[PBEsol, at 300 K with vibrations] UMoC2 in No. 62: V(300 K) from PBEsol including phonons = 12.26 Å^3/atom [measured: volume 12.54 Å³/atom (diffraction)]
[PBEsol, at 300 K with vibrations] CaTaN2 in R-3m: V(300 K) from PBEsol including phonons = 11.93 Å^3/atom
[PBEsol, at 300 K with vibrations] BaGd2NiO5 in No. 71: V(300 K) from PBEsol including phonons = 13.81 Å^3/atom [measured: volume 14.07 Å³/atom (diffraction)]